DFT results

When the (100) surface of IrPdGe (P4/nmm) (5.8 Å film) is calculated with DFT (PBEsol), the vacuum work function is 4.96 eV.

When the (111) face of alpha-Sn (d_slab = 7.5 Å, hydrogen termination) is calculated with PET-OMat-S (machine-learned potential), the surface energy referenced to the bulk and molecular H2 is 0.338 J m⁻².

In experiments on the (110) surface of ZnSe (F-43m), the surface energy is 0.6 J/m² ((110) face, fracture energy, fracture experiments). We ran DFT-LDA on the (110) face of zinc-blende ZnSe (F-43m, #216) (6.0 Å thick) (remark: doubtful: it includes the strain energy of another functional's geometry) and found that its E_surf is 0.55 J m⁻².

When an ultrathin sheet of I2 La1 (I4/mmm, #139) (2L) is calculated with revPBE, the average DOS within approximately ±0.2 eV of the Fermi level is 0.317 states/eV per atom.

When an ultrathin sheet of α-SnO (P4/nmm, #129) (1 monolayer) is calculated with PBE+D3(BJ), the cleavage energy is 0.55 J m⁻².

We ran PET-OMat-S (machine-learned potential) on Ir1 Ni1 Pd2 Si8 (P2/m, #10) (remark: doubtful: it relaxed to a cell whose proportions differ from the given one's by over 8%) and found that its volume per atom is 15.3 Å³/atom.

When C1 Si2 (Pm, #6) is calculated with MS2 (remark: doubtful), the average DOS within approximately ±0.4 eV of the Fermi level is 0.166 states/eV per atom.

We ran DFT (PBEsol) on Ge_As (next to 4 Al) in Al5 As3 Ga1 N3 (P3m1, #156) (site fraction 1/12) and found that its average DOS within approximately ±0.4 eV of the Fermi level is 0.133 states/eV per atom.

When H_i^0 in Si1 Sn1 (Ama2, #40) (48-atom cell, Sn-rich growth conditions) is calculated with revTPSS (remark: doubtful: it includes the strain energy of another functional's geometry), the E_f is 0.49 eV.

We ran PET-OMat-S (machine-learned potential) on Ge_Si^0 in Ge1 Si1 W1 (I4mm, #107) (relative to the pure elements, supercell of 27 atoms) and found that its E_f is 0.56 eV.

In experiments on Ba1 O3 Ti1 (Amm2), the volume is 12.85 Å³/atom (diffraction). We ran revPBE on Ba1 O3 Ti1 (Amm2, #38) and found that its volume per atom is 13.9 Å³/atom.

When an ultrathin sheet of Cr1 Si1 Te3 is calculated with DFT-LDA (remark: doubtful: it includes the strain energy of another functional's geometry), the formation energy from the elements is -0.04 eV per atom.

When As1 In6 P5 (Cm, #8) is calculated with DFT (PBE) (remark: doubtful: it includes the strain energy of another functional's geometry), the formation energy from the elements is -0.25 eV per atom.

When the (10-10) face of Hf1 N3 Ti2 (P-3m1, #164) (5.3 Å thick) is calculated with PET-OMat-S (machine-learned potential), the E_surf is 2.56 J m⁻².

We ran DFT (PBEsol) on a neutral Sc vacancy (site 1 of 2) in YSc4N5 (C2/m) (30-atom cell) (remark: doubtful: the moment doesn't fit the electron count, so bands are partly filled on this k-mesh) and found that its net spin magnetisation per cell is 1.143 Bohr magnetons and its largest on-site spin moment is 0.178 Bohr magnetons.

We ran DFT (r2SCAN) on an ultrathin sheet of Bi1 Sb3 Se4 Te2 (Pm, #6) (2L) and found that its effective mass of electrons is 0.11 m0.

When C2 Hf5 N6 Zr3 (Pm, #6) is calculated with DFT-LDA (remark: doubtful: it includes the strain energy of another functional's geometry), the formation energy from the elements is -2.08 eV per atom.

We ran DFT (PBEsol) on Ge1 N2 O1 Si1 (P2_1, #4) (remark: doubtful: it includes the strain energy of another functional's geometry) and found that its formation energy from the elements is -1.17 eV per atom.

We ran DFT (PBEsol) on the (100) face of C1 Cr1 S1 (Pmn2_1, #31) (4.3 Å thick) (remark: doubtful) and found that its E_surf is 1.10 J m⁻².

When the (110) face of C2 Ta1 V1 (P4/mmm, #123) (4.4 Å thick) is calculated with DFT (r2SCAN), the average DOS within approximately ±0.2 eV of the Fermi level is 0.459 states/eV per atom.

We ran DFT (PBE) on the (11-20) surface of HfWN2 (P-6m2) (8.8 Å film) and found that its ⟨dNN⟩ is 2.129 Å, its slab thickness between the outermost nuclei is 7.552 Å and its shortest interatomic contact is 2.018 Å.

When Mn1 Sb2 Se4 (P-1, #2) is calculated with DFT-LDA (remark: not the ground state; doubtful), the spin polarization ratio near the Fermi energy is 50.03 %.

When NaLiNb2O6 (R3) is calculated with DFT (PBEsol), the one-third of the trace of the high-frequency dielectric tensor is 5.365, the orientationally averaged refractive index in the long-wavelength limit is 2.316 and the ne − no is -0.058.

We ran PBEsol+U on a neutral F interstitial in InGaZnO4 (R3m) (28-atom cell) (remark: doubtful) and found that its net spin magnetisation per cell is 0.001 Bohr magnetons and its largest on-site spin moment is 0.001 Bohr magnetons.